At the SevenNet-l3i5 (machine-learned potential) level, trigonal GaB2P2Sb (space group P3m1) shows a compression modulus of 88 GPa. At the PBEsol level, monoclinic Ba4CuAuO4Cl2 (space group C2/m) shows an electron band mass of 0.85 m_e. At the MACE-MPA-0 (machine-learned potential) level, La2YO3 (space group P-3m1) (+2.4% biaxial strain in the (0001) plane) shows an E(ε) − E(0) of 12.43 meV per atom and a mean biaxial stress (tension positive) of 5.126 GPa. According to SCAN+rVV10, tetragonal HgMg4S5 (space group I-4m2) has an average volume per atom of 23 Å3/atom. At the PET-MAD-S 1.6 (machine-learned potential) level, monoclinic LaZnIn2 (space group C2/m) shows an average volume per atom of 25 Å3/atom. According to MACE-MPA-0 (machine-learned potential), palladinite (palladous oxide) (uniaxially strained by +1% along [001]) has an E(ε) − E(0) of 0.455 meV per atom and a uniaxial stress (+ tensile, − compressive) of 1.121 GPa. According to PBEsol, rhombohedral Be2Cd2S3Te (space group R3m) (remark: without LO-TO splitting) has a top zone-centre optical mode of 605 1/cm. At the r2SCAN level, Mg2Sc2Zn (space group I4/mmm) shows an average volume per atom of 21 Å3/atom. According to HSE06, orthorhombic magnesium dioxide (space group Cmcm) has an average volume per atom of 10 Å3/atom. At the r2SCAN level, rhombohedral BaSnTe2 (space group R-3m) shows a lowest zone-center optical phonon frequency (negative if imaginary) of 37.20 1/cm. According to r²SCAN+D3(BJ), trigonal TaPt2S3Se3 (space group P3m1) (uniaxially strained by -1.6% along [1-100]) has an average volume per atom of 20 Å3/atom. According to r2SCAN, orthorhombic LuHgOS (space group Cmme) has a lowest zone-center optical phonon frequency (negative if imaginary) of -176.5 1/cm. According to HSE12s, monoclinic Nb2CoIr3 (space group C2/m) has a calculated energy gap of 0.0 eV. At the r²SCAN-L level, Cu2Sn (space group Fm-3m) shows a formation energy per atom of 0.3 eV per atom. According to r²SCAN+D3(BJ)-ATM, tetragonal InAl4Sb5 (space group I-4m2) has a total (electronic + ionic) dielectric constant of 12. At the r²SCAN+rVV10 level, LaAuGa6 (space group P4/mmm) (+2% biaxial strain in the (100) plane) shows an electronic DOS in a window of about ±0.2 eV centered on the Fermi energy of 0.243 states/eV per atom. According to CAM-B3LYP, monoclinic HfZrS2Se2 (space group P2/m) has a calculated energy gap of 3.7 eV. According to r2SCAN, GeSi3 (space group P-3m1) (remark: without LO-TO splitting) has a top zone-centre optical mode of 500 1/cm. When Si0.75Ge0.25 (diamond-type random alloy, Fd-3m) is measured, the highest zone-centre phonon is 502 cm⁻¹ (film, 300 K, Raman scattering). At the HSE12 level, tetragonal Sr2TaO4 (space group I4/mmm) (at p = 2 GPa) shows an average volume per atom of 14 Å3/atom. At the PBEsol level, CsKCa2As2 (space group P4mm) shows a stiffness matrix element C13 of 15.61 GPa, a stiffness matrix element C33 of 35.86 GPa, a stiffness matrix element C44 of 3.64 GPa, a Hill-averaged Poisson ratio of 0.324, a polycrystalline longitudinal sound velocity of 3.267 km/s and a transverse acoustic velocity v_T in polycrystalline form of 1.668 km/s. At the TM level, half-Heusler NbIrGe (space group F-43m) shows an average volume per atom of 18 Å3/atom. Experimentally, NbIrGe (Pnma) has a volume of 15.52 Å³/atom (diffraction). At the revTPSS level, rhombohedral RbTlS (space group R3m) (remark: doubtful: it includes the strain energy of another functional's geometry) shows a formation energy per atom of -0.7 eV per atom. According to PBEsol+SOC, hexagonal V4SnN2Se (space group P-6m2) (remark: doubtful) has an electronic DOS in a window of about ±0.2 eV centered on the Fermi energy of 0.891 states/eV per atom, a largest local magnetic moment (spin contribution) of 0.708 μ_B and a maximum magnitude of the site-projected orbital moment of 0.009 μ_B. At the PBEsol+D3(BJ)+SOC level, tetragonal Ca4Mg (space group I4/m) shows an electronic DOS in a window of about ±0.2 eV centered on the Fermi energy of 1.193 states/eV per atom.